Task: estimate the PET-MAD-S 1.6 (machine-learned potential) result for ordered Ba0.5Sr0.5F (R-3m, rhombohedral).
Answer: volume per atom 28.4 A^3/atom

Task: estimate the SG4 result for BeZnTeS (Pm, monoclinic).
Answer: volume per atom 20.4 A^3/atom

Task: estimate the hybrid DFT (HSE06) result for BaLaNi2Bi2 (P-3m1, trigonal).
Answer: volume per atom 27.2 A^3/atom

Q: What does r2SCAN+SOC give for TaW2MoSi8 (Cmmm, orthorhombic)?
A: The volume per atom is 13.6 A^3/atom.

Task: estimate the DFT-LDA result for ordered Sn0.5Ge0.25Si0.25 (P-4m2, tetragonal) (under 4 GPa pressure).
Answer: volume per atom 25.9 A^3/atom

Task: estimate the DFT (r2SCAN) result for Ga3Ge (Fm-3m, cubic).
Answer: volume per atom 18.5 A^3/atom

Q: What does DFT (PBEsol) give for CdRhPdZn (F-43m)?
A: The volume per atom is 14.8 A^3/atom.

Task: estimate the DFT (PBEsol) result for In4AlN2Sb3 (R3m).
Answer: volume per atom 24.8 A^3/atom

Q: What does DFT (PBEsol) give for Ba3GaO (Pm-3m, cubic)?
A: The volume per atom is 30.5 A^3/atom.

Q: What does GAM give for TaNbAs2P2 (P1, triclinic)?
A: The volume per atom is 16.4 A^3/atom.

Task: estimate the PBEsol+D3(BJ) result for Li2AlH5 (P4/mmm, tetragonal).
Answer: volume per atom 9.4 A^3/atom

Q: What does DFT (PBEsol) give for Y2AlN (C2/m)?
A: The volume per atom is 19.6 A^3/atom.

Task: estimate the PET-OMat-S (machine-learned potential) result for TaCrC (P3m1, trigonal) ((11-20) plane strained biaxially by +1.5%).
Answer: volume per atom 12.2 A^3/atom

Q: What does DFT (r2SCAN) give for YbHgSn (P6_3mc, hexagonal) ((0001) plane strained biaxially by +1%)?
A: The volume per atom is 26.0 A^3/atom.

Q: What does DFT (r2SCAN) give for In2AlBN4 (I-4, tetragonal) (+1% [110] uniaxial strain)?
A: The volume per atom is 11.2 A^3/atom.

Task: estimate the DFT (r2SCAN) result for 10H-zinc sulfide (P6_3mc, hexagonal) ((11-20) plane strained biaxially by -0.75%).
Answer: volume per atom 19.4 A^3/atom
As measured, unstrained ZnS (10-layer polytype, P63mc) has a volume of 19.76 Å³/atom (diffraction).

Q: What does hybrid DFT (HSE06) give for CdHgS2 (I-42d) (+1.5% biaxial strain in the (100) plane)?
A: The volume per atom is 25.9 A^3/atom.

Task: estimate the DFT (PBEsol) result for Hf3TiTa4Ge4 (I4mm, tetragonal).
Answer: volume per atom 17.6 A^3/atom

Task: estimate the DFT (r2SCAN) result for Mn2Ge (P6_3/mmc, hexagonal).
Answer: volume per atom 13.8 A^3/atom

Q: What does DFT (PBEsol) give for HfZr2GeO8 (P-42m)?
A: The volume per atom is 10.7 A^3/atom.

Task: estimate the DFT (PBEsol) result for CsAgBr2 (P4/nmm).
Answer: volume per atom 34.1 A^3/atom
In the lab, CsAgBr2 (Cmcm) shows a volume of 33.86 Å³/atom (diffraction).

Q: What does DFT (PBEsol) give for 6H-silicon carbide (under 7.5 GPa pressure)?
A: The volume per atom is 10.0 A^3/atom.
In experiments on SiC (6-layer polytype, P63mc) at ambient pressure, the volume is 10.36 Å³/atom (diffraction).

Q: What does PET-OMat-S (machine-learned potential) give for BaPtAs (P-6m2, hexagonal)?
A: The volume per atom is 26.6 A^3/atom.

Task: estimate the BEEF-vdW result for InGaAl2N4 (C2/m, monoclinic) (under 7.5 GPa pressure).
Answer: volume per atom 9.6 A^3/atom

Q: What does DFT-LDA give for alpha-magnesium antimonide?
A: The volume per atom is 25.3 A^3/atom.
Experiment gives it a volume of 26.18 Å³/atom (diffraction).

Q: What does PET-OMAD-S (machine-learned potential) give for Ca4Zn (I4/mmm, tetragonal)?
A: The volume per atom is 33.5 A^3/atom.

Q: What does MACE-MPA-0+D3(BJ) (machine-learned potential) give for Cu2Bi2O2SSe (P4mm) (-1.2% uniaxial strain along [001])?
A: The volume per atom is 16.3 A^3/atom.

Task: estimate the rVV10 result for Zr3S3SeTe2 (Cm, monoclinic) ((001) plane strained biaxially by -3%).
Answer: volume per atom 25.7 A^3/atom

Task: estimate the DFT-LDA result for NaMgSb (P4/nmm, tetragonal).
Answer: volume per atom 25.7 A^3/atom
In experiments on it, the volume is 27.57 Å³/atom (diffraction).

Task: estimate the hybrid DFT (HSE06) result for NbRe3 (P4_2/mmc, tetragonal).
Answer: volume per atom 15.3 A^3/atom

Q: What does DFT-LDA give for Ga3As3Te4Se2 (P-1, triclinic)?
A: The volume per atom is 23.6 A^3/atom.

Q: What does DFT-LDA give for rhodium (P6_3/mmc, hexagonal) ((0001) plane strained biaxially by -2%)?
A: The volume per atom is 12.9 A^3/atom.
In the lab, unstrained Rh (Fm-3m) shows a volume of 13.75 Å³/atom (diffraction).